First-principles data

wurtzite aluminum antimonide, biaxial ε∥ = -0.5%, (11-20) plane
functional: PBE
volume per atom: 30.0 Å^3/atom
lab value: unstrained AlSb (F-43m): volume = 28.86 Å³/atom (diffraction)

alpha-quartz germanium dioxide, biaxial ε∥ = -1%, (10-10) plane
functional: HSE06@PBE
calculated energy gap: 5.06 eV
lab value: unstrained GeO2 (hexagonal, quartz type, P3121): band gap = 6.6 eV

PbSnO2Te [I4mm, No. 107]
functional: PBEsol
cell parameter a: 3.778 Å
lattice parameter c: 13.49 Å
mass density: 8.377 g/cc
mean nearest-neighbour (NN) spacing: 2.421 Å

KNa2AgO2 [I4mm, No. 107]
functional: r²SCAN+D4
formation energy from the elements: -1.11 eV atom⁻¹

Y2In2AlN5 [R-3m]
functional: PBE
average electron effective mass: 0.38 m_e

In3PSb2 [Imm2, No. 44], -1.5% [100] uniaxial strain
functional: revPBE+D3
strain-induced change in total energy: 1.337 meV/atom
uniaxial stress (tension positive): -0.960 GPa

ZrSi2O6 [C2, No. 5]
functional: PBEsol
volume per atom: 15.7 Å^3/atom

spinel Ge2SiN4
functional: HSEsol
calculated minimum direct band gap: 2.926 eV

Y3GaO6 [R3]
functional: PBEsol
mass density: 5.548 g/cc
mean nearest-neighbour (NN) spacing: 2.087 Å
cell parameter a: 5.573 Å
lattice parameter c: 14.44 Å
average of the 6 shortest interatomic distances from the Ga site: 2.043 Å

TaNbW2S8 [Pmm2], +1.5% biaxial strain in the (010) plane
functional: GFN1-xTB (tight binding)
volume per atom: 17.0 Å^3/atom

HfVTi2O8 [Cmmm], on the lattice of HfNbTi2O8
functional: PBE
maximum local spin moment: 0.900 Bohr magnetons

Bi2RuAlO6 [R-3]
functional: LDA+U
maximum local spin moment: 0.703 Bohr magnetons

Al4TeSeS2 [P3m1, No. 156], biaxial ε∥ = +1.5%, (0001) plane
functional: LDA
remark: without LO-TO splitting
ω_max(Γ): 458 cm⁻¹

In3GaTe4, nanosheet
functional: BLYP
EA: 3.78 eV

Ba2LaTaO6 [R-3, No. 148], (0001) plane strained biaxially by +4.5%, remaining dimensions unchanged
functional: PET-OMAD-S (machine-learned potential)
strain-induced change in total energy: 50.88 meV/atom
mean in-plane stress (negative in compression): 9.975 GPa

PrNi4Bi12 [Im-3, No. 204]
functional: PBE
volume per atom: 27.2 Å^3/atom

RbLiS [P63/mmc, No. 194], constrained to the KLiS lattice
functional: PBE
shear modulus (VRH average): 22.55 GPa
polycrystalline Young's modulus (Hill): 56.45 GPa
C11: 70.02 GPa
C12: 21.34 GPa
C13: 26.21 GPa

Ga3AlN4 [P3m1]
functional: HSE06@PBE
calculated energy gap: 3.49 eV
lab value: Al0.25Ga0.75N (alloy, amorphous): optical gap = 4.1 eV (film, from transmission cutoff near 300 nm, UV-visible transmission)

InVO4 [P-421m]
functional: PBE0
calculated energy gap: 2.95 eV

BaFe2HfO6 [R3, No. 146], biaxial ε∥ = -2%, (10-10) plane
functional: PBE
remark: doubtful
hole eff. mass (directional harmonic avg.): 3.590 m_e

Pt6GaSb [P4/mmm, No. 123]
functional: r²SCAN
mass density: 17.90 g/cc
mean nearest-neighbour (NN) spacing: 2.779 Å
cell parameter a: 3.984 Å
lattice parameter c: 7.959 Å
average of the 12 shortest interatomic distances from the Sb site: 2.849 Å

Mn2CoNi [P4/mmm, No. 123]
functional: LDA
net magnetic moment μ: 1.98 μ_B/atom

EuAgBi [P63/mmc, No. 194], biaxial ε∥ = +3%, (0001) plane
functional: LDA
maximum local spin moment: 6.729 Bohr magnetons

Hg3SSeTe [P3m1, No. 156], biaxial ε∥ = -0.8%, (0001) plane
functional: PET-OMat-S (machine-learned potential)
volume per atom: 31.2 Å^3/atom

LuFe6Ge3Si3 [P-6m2, No. 187], ferromagnetic (0001) sheets with alternating magnetization
functional: AM05
net magnetic moment μ: 0.00 μ_B/atom

In4AuSb5 [R3m, No. 160], constrained to the In4GaSb5 lattice
functional: PBE
calculated energy gap: 0.00 eV

orthorhombic barium germanate
functional: HSE06
calculated energy gap: 5.47 eV

cubic BaTiO3 [Pm-3m]
functional: HSE06
calculated energy gap: 3.07 eV
lab value: band gap = 3.41 eV (thermal gap from high-temperature equilibrium conductivity (above 600 C), conductivity minimum vs PO2)

BaSrPt10 [P6/mmm, No. 191], biaxial ε∥ = +2%, (0001) plane
functional: PBE
density of states within about 0.4 eV of the Fermi energy: 0.779 states/eV per atom
strain-induced change in total energy: 9.785 meV/atom
mean in-plane stress (negative in compression): 3.850 GPa

Zr3Cu4Ge2 [P-62m, No. 189], +2% [1-100] uniaxial strain
functional: PBEsol
volume per atom: 15.6 Å^3/atom

BaYbPBr [R3m, No. 160], -2.4% [0001] uniaxial strain
functional: PBE
remark: 4f levels left out
strain-induced change in total energy: 2.247 meV/atom
uniaxial stress (tension positive): -0.905 GPa

Sn2Bi2Te5 [Cm, No. 8]
functional: PET-MAD-S 1.6 (machine-learned potential)
shear modulus (VRH average): 13.70 GPa
polycrystalline Young's modulus (Hill): 35.44 GPa
Hill-averaged Poisson ratio: 0.294
longitudinal wave speed cL in a polycrystal: 2.639 km/s
transverse sound velocity vt of the polycrystalline aggregate: 1.427 km/s
Debye temperature from elastic constants: 144.3 K